triclinic AsF₄ (space group P1) (at 6 gigapascals) was studied in HSE06+D3(BJ), where its volume equals 11.5 Å³ per atom.

Zn2BC2 (space group I4/mmm) was studied in GGA-PBEsol, where its volume equals 10.4 Å³ per atom.

Within r²SCAN, monoclinic VAl (space group P2₁/m) is found to have a density of states within about 0.2 eV of the Fermi level of 0.606 states/eV per atom, a mean Fermi velocity of 2.975 10⁵ m/s, a Drude plasma energy (mean over directions) of 3.626 eV and a resistivity times mean free path, ρλ (mean over directions) of 14.22 10⁻¹⁶ Ω m².

hexagonal HgScAu₂Si₂ (space group P-6m2) was studied in r²SCAN, where its density equals 10.42 g/cm³, its mean distance to the nearest neighbour equals 2.630 Å, its lattice constant a equals 4.227 Å, its lattice constant c equals 7.163 Å and its mean distance from the Hg site to its 14 nearest neighbours equals 3.217 Å.

Within SevenNet-l3i5 (machine-learned potential), tetragonal CaRhNiGa₂ (space group I-4m2) (remark: without LO-TO splitting) is found to have a top optical phonon of 257 cm⁻¹.

Within vdW-DF3-opt2, monoclinic As₃PSe₆ (space group Pm) (remark: doubtful: it includes the strain energy of another functional's geometry) is found to have an energy of formation of -0.08 eV per atom.

HfTiSn2C4 (space group P3m1) was studied in DD-PBE0, where its calculated smallest direct gap equals 1.784 eV.

When unstrained CuInSe2 (I-42d) is measured, the thermal conductivity is 4.6 W/(m K) (300 K). When unstrained CuInSe2 (chalcopyrite, I-42d) is measured, the thermal conductivity is 3.7 W/(m K) (300 K) and the thermal conductivity is 0.09 W/(cm K). CuAu-type copper indium diselenide (under biaxial strain of -1.5% in the (001) plane) was studied in GGA-PBEsol, where its lowest optical phonon at the zone centre (negative if imaginary) equals 50.72 cm⁻¹, its mean lattice thermal conductivity at 300 K equals 8.193 W/(m K), its lattice thermal conductivity across the c axis at 300 K equals 8.445 W/(m K), its lattice thermal conductivity along the c axis at 300 K equals 7.688 W/(m K) and its mean lattice thermal conductivity at 300 K with a single isotope of each element equals 8.282 W/(m K).

tetragonal Sr₂IrH₅ (space group I4mm) (+2.4% [001] uniaxial strain) was studied in DD-RSH-CAM, where its calculated band gap equals 1.57 eV.

Experiment gives unstrained TiO2 (P42/mnm) an electronic permittivity of 6.34 (average over crystal directions). Experiment gives unstrained TiO2 (anatase, I41/amd) a refractive index of 2.55 (powder). Within r²SCAN, TiO2(B) (space group C2/m) (+0.5% uniaxial strain along [010]) is found to have a lowest optical phonon at the zone centre (negative if imaginary) of 121.3 cm⁻¹, a mean electronic relative permittivity of 5.539 and a long-wavelength refractive index (mean over directions) of 2.353.

Within GGA-PBEsol, trigonal In₃Al₃NP₅ (space group P3m1) ([1-100] axis strained by +1.5%, remaining dimensions unchanged) is found to have an energy relative to the unstrained cell of 1.941 meV/atom and a uniaxial stress, positive in tension of 1.998 GPa.

tetragonal Ba₂MoZnN (space group P4/mmm) was studied in BEEF-vdW, where its net moment equals 0.34 μB per atom.

In experiments on TiN (fcc metal lattice, Fm-3m), the formation enthalpy is -337.9 kJ/mol (298 K). Within MS-B86bl, TiN (space group P63/mmc) is found to have an energy of formation of -1.51 eV per atom.

monoclinic AuGaSeS (space group C2) was studied in GGA-PBEsol, where its volume equals 24.4 Å³ per atom.

Within r2SCANh, InGa4P2As3 (space group R3m) (+2.4% biaxial strain in the (0001) plane) is found to have a calculated smallest direct gap of 1.203 eV, an energy relative to the unstrained cell of 13.52 meV/atom and a mean in-plane stress, positive in tension of 3.817 GPa.

Within r²SCAN, tetragonal WCoAl₅ (space group P4/mmm) is found to have an energy of formation of -0.16 eV per atom.

Within HSEsol, HfTi3N2 (space group Amm2) is found to have a calculated band gap of 0.00 eV.

Within r²SCAN, B20 NiSi (space group P213) (+2.4% uniaxial strain along [001], other dimensions held) is found to have a lowest optical phonon at the zone centre (negative if imaginary) of 102.9 cm⁻¹.

orthorhombic Ca₃SeC₃ (space group Cmmm) (+1% [010] uniaxial strain) was studied in vdW-DF-C09, where its volume equals 20.7 Å³ per atom.

tetragonal Ag₂InO₄ (space group I4₁/a) was studied in r²SCAN, where its lowest optical phonon at the zone centre (negative if imaginary) equals 90.15 cm⁻¹.

Within PET-OMat-S (machine-learned potential), monoclinic PbZn₃SSe₃ (space group Cm) is found to have a volume of 25.7 Å³ per atom.

Within r²SCAN, trigonal Ba₃SrTaNbS₉ (space group P3m1) is found to have a calculated band gap of 0.79 eV.

Within HSE, δ-WN (space group P-6m2) (+1.8% shear strain between [1-100] and [11-20]) is found to have a lowest optical phonon at the zone centre (negative if imaginary) of 482.2 cm⁻¹.

Within r2SCAN-L, triclinic AlPSSe₃ (space group P1) is found to have a mean electron mass of 0.72 electron masses.